In the lab, unstrained GaLaO3 (R-3c) shows a volume of 11.91 Å³/atom (diffraction). At the PET-OMat-S (machine-learned potential) level, rhombohedral GaLaO3 (under biaxial strain of +3.6% in the (0001) plane) shows a volume of 12.8 Å³ per atom.
According to PET-OMat-S (machine-learned potential), LaYNiCu (space group Amm2) has a volume of 22.4 Å³ per atom.
At the r2SCAN meta-GGA level, ZnPdScY (space group #38) shows a volume of 20.9 Å³ per atom.
According to MS0, Ni2TiZrGe4 (space group #99) has a volume of 15.1 Å³ per atom.
At the DFT-LDA level, Ti2MgO4 (space group #227) (under biaxial strain of +2% in the (110) plane) shows a volume of 10.6 Å³ per atom.
At the vdW-DF3-opt2 level, In2NP (space group #156) shows a volume of 20.6 Å³ per atom.
At the DFT (PBEsol) level, TaNbWCu (space group P4mm) shows a volume of 15.6 Å³ per atom.
According to DFT (PBEsol), Pb5SnS2Se4 (space group #12) has a volume of 27.2 Å³ per atom.
According to HSE06 hybrid DFT, AlZnAu2Mg (space group #156) has a volume of 18.3 Å³ per atom.
Measurements on CuScS2 (P3m1) find a volume of 18.40 Å³/atom (diffraction). At the PET-MAD-S 1.6 (machine-learned potential) level, CuScS2 (space group #156) shows a volume of 18.2 Å³ per atom.
At the SG4 level, Mg5S4Te (space group #119) (under biaxial strain of +2% in the (001) plane) shows a volume of 24.4 Å³ per atom.
At the optB88-vdW level, Au2GeO3 (space group #9) shows a volume of 15.7 Å³ per atom.
According to r2SCAN meta-GGA, AgCu5 (space group #216) has a volume of 12.8 Å³ per atom.
According to PET-OMAD-S (machine-learned potential), Li6AsSb (space group #187) has a volume of 17.5 Å³ per atom.
At the HSEsol level, MgZn5O6 (space group P-3m1) shows a volume of 9.5 Å³ per atom.
At the DFT (PBEsol) level, Ga8P5Sb3 (space group #6) shows a volume of 23.0 Å³ per atom.
At the r2SCAN meta-GGA level, TiBaAs2O8 (space group #12) shows a volume of 14.8 Å³ per atom.
According to r2SCAN meta-GGA, Zr2CSn MAX phase (space group P63/mmc) has a volume of 18.1 Å³ per atom.
At the DFT (PBEsol) level, BaYAgSSe2 (space group Cmcm) shows a volume of 24.8 Å³ per atom.
According to HSE06 hybrid DFT, BaSrPb2Sb2O (space group Imm2) has a volume of 30.6 Å³ per atom.
According to DFT (PBEsol), In4AsSb3 (space group #160) has a volume of 33.0 Å³ per atom.
According to DFT (PBEsol), PdCu2Cr (space group #123) has a volume of 12.9 Å³ per atom.
According to WC, In2SbTe (space group #123) has a volume of 28.7 Å³ per atom.
According to r2SCAN+D4, Cu3O (space group P-31m) has a volume of 10.6 Å³ per atom.
At the BEEF-vdW level, Cd3BeS2Se2 (space group #160) shows a volume of 25.2 Å³ per atom.
In the lab, InAgSe2 (I-42d) shows a volume of 27.00 Å³/atom (diffraction). According to DFT (PBEsol), InAgSe2 (space group #166) has a volume of 21.7 Å³ per atom.
At the r2SCAN meta-GGA level, Pt2RhRu (space group #123) shows a volume of 14.5 Å³ per atom.
According to r2SCAN meta-GGA, Pb3Ge2Se2Te3 (space group Imm2) has a volume of 30.6 Å³ per atom.
According to SevenNet-l3i5 (machine-learned potential), SrLa2HfO6 (space group R-3) has a volume of 16.3 Å³ per atom.
In the lab, unstrained GdKTe2 (R-3m) shows a volume of 35.66 Å³/atom (diffraction). At the r2SCAN meta-GGA level, GdKTe2 (space group #166) (-0.8% strain applied along the [0001] axis) shows a volume of 36.2 Å³ per atom.
According to TM, AlGaB2N4 (space group #8) has a volume of 8.3 Å³ per atom.
According to DFT (PBEsol), CuZnSb2 (space group #38) has a volume of 21.3 Å³ per atom.